DFT-r2SCAN predicts that a neutral silver-on-gallium antisite defect (Ag_Ga) in orthorhombic AgCu2GaS4 [Pmn2_1] (32-atom cell) has an average outward movement of the atoms coordinating the defect site of 0.147 angstrom and a maximum displacement of a host atom from its unrelaxed position of 0.174 angstrom.
DFT-HSE06 predicts that monoclinic Sr2NbN3 [C2/c] has a calculated E_gap of 3.41 eV.
DFT-HSE06 gives lutetium incorporated on the yttrium sublattice (Lu_Y) (next to 8 Mg and 6 Y) in tetragonal SrMg5Y4 [P4/mmm] (1 in 16) a DOS within ~0.4 eV of EF of 0.789 states/eV per atom.
r2SCAN+SOC gives tellurium incorporated on the sulfur sublattice (Te_S) in hexagonal titanium monosulphide (TiS) [P-6m2] (1 in 27) a substitution energy E_sub of 3.06 eV.
DFT-r2SCAN gives monoclinic In2GaTe3 (100) [C2/m] (12.8 Å film) a surface energy σ of 0.21 J/m2.
rev-vdW-DF2 predicts that orthorhombic Pd6NiAl2 (010) [Fmmm] (10.3 Å film) has a WF of 5.09 eV.
PET-OMat-S (machine-learned potential) predicts that Cu3AgCd2Ge2S4Se4 [C2] has a modulus of rigidity (Hill average) of 21.28 GPa, a Hill-averaged Young's modulus of 56.89 GPa, a largest normal-mode wavenumber at the simulation cell's Brillouin-zone center of 326.5 cm⁻¹, a mixing enthalpy with respect to Fmm2 Cu2CdGeS2Se2 and Fmm2 Ag2CdGeS2Se2 of 4.959 meV per atom, a Voigt-Reuss-Hill Poisson ratio ν_VRH of 0.336 and a polycrystalline longitudinal elastic wave velocity vl of 4.128 km s⁻¹.
r2SCAN+D3(BJ)-ATM predicts that a neutral zinc-site vacancy (V_Zn) (site 3 of 3) in tetragonal CaZn11 [I4_1/amd] (24-atom cell, Ca-rich) has an E_f of 0.70 eV.
vdW-DF gives Ag substituting for Ir (site 2 of 2) in Mg2Ir3Zn3 [Amm2] (1 in 9) a DOS within ~0.4 eV of EF of 0.356 states/eV per atom.
DFT-PBEsol gives rock-salt lead polonide (110) (13.9 Å film) a CBM depth below vacuum of 4.23 eV.
OFR2 predicts that chromium incorporated on the germanium sublattice (Cr_Ge) in A15-type V3Ge (12.5% Cr) has a DOS within ~0.4 eV of EF of 1.139 states/eV per atom.
AM05 gives zirconium incorporated on the vanadium sublattice (Zr_V) (site 1 of 2) in tetragonal V5MoSi2 [P-4m2] (1 in 20) (remark: doubtful: it includes the strain energy of another functional's geometry) a substitution energy E_sub of 1.42 eV.
DFT-PBEsol predicts that orthorhombic BaAsF (110) [Cmcm] (8.5 Å film) has a surface energy σ of 0.62 J/m2.
DFT-r2SCAN gives a neutral strontium-site vacancy (V_Sr) in monoclinic Sr2MgPoO6 [C2/m] (30-atom cell) a calculated widest gap in the density of states around EF of 3.481 eV and a calculated E_LUMO − E_HOMO of 0.000 eV.
DFT (LDA) gives hieratite (KSF) a calculated E_gap of 7.85 eV. As measured, it has an optical gap of 9.6 eV (powder, 7.3 K, exciton peak in synchrotron VUV luminescence excitation spectrum).
optPBE-vdW predicts that neutral nitrogen in an interstitial position (N_i) in monoclinic Co2Pt5Ni5 [C2/m] (36-atom cell, from the pure elements) (remark: doubtful: it includes the strain energy of another functional's geometry) has an E_f of 1.55 eV.
MACE-MPA-0 (machine-learned potential) gives a neutral Sb vacancy (site 2 of 2) in Al4PAsSb2 [I-4] (40-atom cell, from the pure elements) an E_f of 2.84 eV.
TM predicts that monoclinic W2Co3Pt4 [C2/m] (remark: doubtful: it includes the strain energy of another functional's geometry) has an E_f of -0.16 eV atom⁻¹.
r2SCAN+rVV10 gives rhombohedral Zr2IrCo [R-3m] a DOS within ~0.4 eV of EF of 0.500 states/eV per atom and a maximum site-projected spin moment of 1.656 Bohr magnetons.
DFT-r2SCAN predicts that the (110) facet of tetragonal neptunium(IV) chloride (NpCl4) [I4_1/amd] (17.4 Å film) (remark: doubtful: the cell isn't fully relaxed) has an ionization energy of 7.58 eV.
DFT (LDA) predicts that tetragonal ScGe2TaO8 [I-4] has a calculated widest gap in the density of states around EF of 3.500 eV and a calculated E_LUMO − E_HOMO of 3.500 eV.
mBEEF gives the (10-10) surface of RuIr2Co2 [P-3m1] (9.2 Å film) a calculated E_gap of 0.00 eV.
DFT-HSE06 gives the (10-10) surface of Sr2PtIn6 [P-3m1] (11.4 Å film) a calculated E_gap of 0.00 eV.
DFT-PBEsol gives tetragonal TaPt4 (110) [I4/m] (13.3 Å film) a DOS within ~0.2 eV of EF of 0.987 states/eV per atom.